Simulation summary

* In$_{2}$B$_{2}$PSb$_{3}$ [P3m1]: PET-OMAD-S (machine-learned potential) bulk modulus 65 GPa
* ordered Sc$_{0.875}$In$_{0.125}$N [Cmmm]: PET-OMAD-S (machine-learned potential) bulk modulus 197 GPa
* PdCd$_{3}$ [Pm-3m]: PBEsol bulk modulus 105 GPa
* ordered Ge$_{0.5}$Si$_{2}$Sn$_{0.5}$C$_{2}$ [P3m1]: GFN1-xTB (tight binding) bulk modulus 154 GPa
* SrZrO3 [P4/mbm]: PBEsol bulk modulus 155 GPa [experimental value: SrZrO3 (Pnma): bulk modulus = 157 GPa (powder, quoted from McKnight et al. and Knight and Bull)]
* Ba$_{2}$Pd$_{4}$PSi$_{3}$ [P4mm]: PET-OMat-S (machine-learned potential) bulk modulus 77 GPa
* Bi$_{2}$ScFeO$_{6}$ [R3]: PET-OMat-S (machine-learned potential) bulk modulus 103 GPa
* Au$_{2}$AgSb [P-6m2]: SevenNet-l3i5 (machine-learned potential) bulk modulus 89 GPa